First-principles data

formula  symmetry  case  measured  method  remark  result
AuCsKP  Ama2  -  -  DFT (PBEsol)  -  effective mass of electrons 0.63 m_0
Al$_2$As$_2$GaP  Immm  -  -  GFN1-xTB (tight binding)  -  Voigt–Reuss–Hill shear modulus 34.01 GPa; Young's modulus (Voigt–Reuss–Hill average) 89.75 GPa; Poisson's ratio (Voigt–Reuss–Hill average) 0.320; polycrystalline longitudinal elastic wave velocity v$_l$ 5.143 km s⁻¹; isotropic aggregate V$_S$ 2.649 km s⁻¹; elastic-constant Debye temperature T$_D$ 340.9 K
AgIr$_2$Y$_2$  Immm  -  -  DFT (PBEsol)  -  bulk modulus K 129 GPa
HfTiZr2S6Se2  Cm  -  -  optPBE-vdW  doubtful  effective mass of electrons 0.65 m_0
CuNb2O6  P-1  -  -  hybrid DFT (HSE06)  not the ground state; doubtful  effective mass of electrons 2.42 m_0
CCa$_2$Cu$_2$Ge$_2$  C2/m  -  -  hybrid DFT (HSE06)  -  average volume per atom 17.7 Å3/atom
AgCsF$_5$  C2/m  on the lattice of FrAgF5  -  DFT (r2SCAN)  -  electronic density of states near the Fermi level (within about 0.2 eV) 0.075 states/eV per atom
AgCa$_3$In$_2$  P4/mmm  -  -  HISS  -  electronic density of states near the Fermi level (within about 0.4 eV) 0.427 states/eV per atom
C$_2$HfNb  R3m  -  -  DFT (PBEsol)  -  C13 142.1 GPa; C33 606.2 GPa; C44 90.42 GPa; Poisson's ratio (Voigt–Reuss–Hill average) 0.282; polycrystalline longitudinal elastic wave velocity v$_l$ 6.582 km s⁻¹; isotropic aggregate V$_S$ 3.624 km s⁻¹
L12 TiPd3  Pm-3m  -  volume 13.94 Å³/atom (diffraction)  AM05  -  average volume per atom 14.4 Å3/atom
BaGeIr  P4/nmm  -3% biaxial strain in the (001) plane  -  SevenNet-0 (machine-learned potential)  without LO-TO splitting  highest optical phonon frequency at Γ 235 cm-1
AlRh$_4$TiZn$_2$  P4/mmm  -  -  hybrid DFT (HSE06)  -  calculated electronic band gap 0.00 eV
AlCsSe$_3$  Cc  -0.8% biaxial strain in the (001) plane  -  B3LYP  -  calculated electronic band gap 3.10 eV
cinnabar CdTe  P3121  -  CdTe (F-43m): volume 34.01 Å³/atom (diffraction)  DFT (r2SCAN)  -  average volume per atom 31.5 Å3/atom
Mo$_4$Ta$_3$  R$\bar{3}$m  -  -  DFT (LDA)  doubtful: it includes the strain energy of another functional's geometry  enthalpy of formation -0.17 eV/atom
CrW3Cu4Al4  I4mm  -  -  DFT (r2SCAN)  -  electronic density of states near the Fermi level (within about 0.4 eV) 0.391 states/eV per atom; highest zone-center phonon frequency of the computed cell 324.6 cm-1; formation energy referenced to the P4/nmm phases of CrCuAl and WCuAl 9.533 meV atom⁻¹
CTaTi  Cm  on the lattice of TaVC  -  hybrid DFT (HSE06)  -  calculated electronic band gap 0.00 eV
Li2UO4  I4/mmm  -  -  r²SCAN+D3(BJ)  without LO-TO splitting  highest optical phonon frequency at Γ 781 cm-1
Al$_2$N$_4$SnZn  I$\bar{4}$2m  -  -  DFT (r2SCAN)  -  average volume per atom 11.8 Å3/atom
Ta$_4$W  R$\bar{3}$m  -1.5% uniaxial strain along [11-20]  -  MACE-MPA-0 (machine-learned potential)  -  lowest Γ-point phonon frequency excluding acoustic modes (imaginary reported as negative) 115.1 cm-1
ordered Ga$_{0.5}$Al$_{0.5}$As  P3m1  +1.5% biaxial strain in the (0001) plane, other dimensions held  -  DFT (PBEsol)  -  energy relative to the unstrained structure 5.112 meV atom⁻¹; mean in-plane stress σ$_∥$ (positive = tensile) 2.483 GPa
CaZn3Te4  P-4m2  -  -  PET-OMAD-S (machine-learned potential)  doubtful: the cell is unstable against strain in DFT  C11 67.26 GPa; C12 18.23 GPa; C13 34.65 GPa; C33 63.35 GPa; C44 -40.13 GPa
pyrite-type platinum diphosphide  Pa$\bar{3}$  -  volume 15.40 Å³/atom (diffraction)  hybrid DFT (HSE06)  -  average volume per atom 15.4 Å3/atom
ordered Ta$_{2.5}$Nb$_{0.5}$Si$_2$  P4/m  -  -  PET-OMat-S (machine-learned potential)  -  enthalpy of formation -0.58 eV/atom
hexagonal gallium monotelluride  P6$_3$/mmc  -1.2% uniaxial strain along [1-100]  GaTe (P63/mmc): smallest direct gap 1.45 eV (film, optical transmission)  HSE06+D3  -  calculated lowest direct bandgap 1.611 eV; energy relative to the unstrained structure 1.044 meV atom⁻¹; σ (uniaxial, tension positive) -0.887 GPa
La$_2$O$_{12}$Ta$_2$Y$_3$  C2/m  -  -  DFT (PBEsol)  -  average volume per atom 14.0 Å3/atom
α-lithium metagallate  R$\bar{3}$m  -  -  DFT (PBEsol)  -  highest zone-center phonon frequency of the computed cell 566.8 cm-1
Au$_7$Ni  Fm$\bar{3}$m  -  -  DFT (PBEsol)  -  bulk modulus K 179 GPa
RbSe$_6$Si$_2$Tl$_3$  P1  -  -  DFT (PBEsol)  doubtful  effective mass of electrons 0.56 m_0
ordered Na$_{0.5}$Cs$_{0.5}$TaS$_2$  P$\bar{3}$m1  -  -  WC  doubtful: it includes the strain energy of another functional's geometry  enthalpy of formation -1.20 eV/atom
CuInZr$_4$  P4/mmm  -  -  hybrid DFT (HSE06)  -  calculated electronic band gap 0.00 eV
GeMnZn  P4/nmm  -  -  DFT (r2SCAN)  not the ground state  electronic density of states near the Fermi level (within about 0.2 eV) 0.413 states/eV per atom; spin polarization near the Fermi level -7.51 %; maximum spin magnetic moment on a single atom 3.463 Bohr magnetons